Band gap, by material and method

rutile TiO2. Calculations give 2.21 eV with r2SCAN, 3.13 eV with GW (G₀W₀@PBE) and 2.69 eV with mBJ. Measurements give 3.02 eV (rutile, indirect), 3.0 eV (rutile), 3.03 eV (rutile) and 3.05 eV (rutile, 298 K).

EuO (Fm-3m). Calculations give 0.22 eV with HSE06, 0.00 eV with r2SCAN and 0.00 eV with LDA. Experiment gives 1.12 eV (optical gap, fcc, 4f to 5d t2g gap), 1.15 eV, 1.11 eV (optical gap, rock-salt, 300 K) and 1.17 eV (optical gap, single crystal, just above the Curie temperature, 4f to 5d t2g edge, optical absorption edge).

LaIrSi (P213). Calculations give 0.00 eV with HSE06, 0.00 eV with PBEsol and 0.00 eV with r2SCAN. Measurements give 0 eV (LaIrSi (ZrOS) type, a metal, no gap).

zircon-type TmVO4. Calculations give 0.25 eV with PBE, 1.39 eV with r2SCAN and 4.48 eV with HSE06. In the lab it is 3.7 eV (optical measurement).